Si2GeSn(11-20) [R3m], 8.3 Å film, hydrogen-capped by MS2 -> ionisation energy 4.86 eV
γ-CuBr(110), 15.8 Å film by revPBE+U (remark: doubtful: the cells may differ in a second way, such as a distortion that only some of them made, so their differences needn't come from the stated change) -> ionisation energy 5.53 eV
alpha-Sn [Fd-3m], (110) surface, 7.0 Å film, hydrogen-capped by PBEsol+D3(BJ) -> ionisation energy 4.56 eV
HfSn3S4Se4 [Pm], 2D form, 1 layer by PBE+D3(BJ) (remark: doubtful) -> ionisation energy 5.97 eV
B3NP2(100) [Imm2], 6.0 Å film by r²SCAN -> ionisation energy 5.78 eV
Cu2O(111) [Pn-3m], 10.0 Å film by LDA -> ionisation energy 5.27 eV [measured: ionisation energy = 5.54 eV (cuprite, simple cubic, (111) face, 300 K, photoemission with 6 eV laser light)]
Sn2GeSeTe2 [P3m1], (11-20) surface, 8.5 Å film by GGA-PBEsol -> ionisation energy 4.61 eV
LiGaS2(010) [Pna2_1], 3.9 Å film by LDA -> ionisation energy 6.74 eV